compound, symmetry, system, theory, remark, result, expt.
α-calcium, -, -, r²SCAN+rVV10, -, volumetric mass density 1.56 g/cm3; energy relative to competing phases 0 meV/atom; cohesive energy 2.21 eV atom⁻¹; density of states at the Fermi energy 1.24 per eV per atom, "density = 1.55 g/cm³ (fc cubic, 293 K), cohesive energy = 1.82 eV per atom (fcc)"
PbTe3, P4/mmm, -, HSE06+D3, -, computed band gap 0.00 eV, -
intermetallic Ti2TcOs, #225, -, r2SCAN, -, shear modulus μ 105 GPa; tensile modulus 274 GPa, -
rubidium gallium selenide RbGaSe3, #14, -, r²SCAN+rVV10, -, magnetic moment 0.00 μ_B/atom, -
samarium tantalate, #15, -, HSE06, 4f levels left out, computed band gap 5.70 eV, optical gap = 3.68 eV (diffuse reflectance)
calcium nickel scandium selenide Ca7NiSc16Se32, #12, -, r2SCAN, -, bulk elastic modulus 51 GPa, -
rubidium thorium oxide Rb4ThO4, #12, substitutional fluorine impurity at the oxygen site, "derived from HSE06, and from a hydrogen-like model (on r²SCAN's band mass), and from the study of a defect (r²SCAN, against HSE06's band edges)", -, "E_f(ionized donor, EF = E_CBM) 0.97 eV", -
Cd5Se4S, P3m1, -, r2SCAN, -, magnetic moment 0.00 μ_B/atom, -
(211) intermetallic Ta3Co surface, #223, -, r2SCAN, -, E_surf 2.82 J m-2, -
lanthanum cadmium aluminum sulfide La3CdAlS7, #173, -, r2SCAN, -, volumetric mass density 4.59 g/cm3; energy relative to competing phases 10 meV/atom; cohesive energy 5.08 eV atom⁻¹, -
intermetallic Sc2PdAl8, #123, -, LDA, -, bulk elastic modulus 103 GPa, -
carbon disulfide, #64, hydrogen interstitial, "the study of a defect (r²SCAN+rVV10, against HSE06's band edges)", -, "defect formation energy (DFE) with EF at the center of the band gap, under defect-favoring growth conditions 1.72 eV", -
Sc2Rh3Au3, Pmmm, -, r2SCAN, -, shear modulus μ 73 GPa; tensile modulus 192 GPa, -
(001) HfSe2Br2 surface, #12, -, r²SCAN+rVV10, -, E_surf 0.13 J m-2, -
yttrium iron silicide YFe2Si2, #139, (103) surface, r2SCAN, -, E_surf 1.62 J m-2, -
copper cadmium gallium telluride CuCd2GaTe4, #82, -, r²SCANh, -, computed minimum direct band gap 1.30 eV; computed electronic band gap Eg with SOC included 1.08 eV; volumetric mass density 5.83 g/cm3; energy relative to competing phases 13 meV/atom, -
dinickel boride, #140, -, PBEsol, -, average volume per atom 8.5 A^3/atom, volume = 8.82 Å³/atom (diffraction)
yttrium scandium nitride Y5ScN6, #12, -, HSE06, -, computed band gap 1.07 eV, -
strontium zinc selenide SrZnSe2, #115, -, QSGW with the vertex, -, QP energy gap at the vertex-corrected QSGW level 2.78 eV; Eg^dir (QSGW + vertex) 3.08 eV, -
calcium gallium oxide CaGa4O7, #15, -, derived from a search for surface states (r²SCAN), may differ on a face or cut of like energy, "semi-local surface gap normalised to the bulk value, Eg,surf/Eg,bulk 86 %", -
monoclinic iron germanide, -, single aluminum impurity atom, r2SCAN, -, ΔH_sol(Al) -0.56 eV; enthalpy of solution of Al at saturation -0.08 eV; ΔV per Al atom -1.1 Å³, -
kesterite copper magnesium tin selenide, -, -, r2SCAN, -, average volume per atom 24.0 A^3/atom, -
DyMoB4, Pbam, -, HSE06, 4f levels left out, computed minimum direct band gap 0.60 eV, -
Ba3GeCl2, #12, -, r²SCAN+rVV10, -, volumetric mass density 4.27 g/cm3; energy relative to competing phases 31 meV/atom; cohesive energy 4.04 eV atom⁻¹, -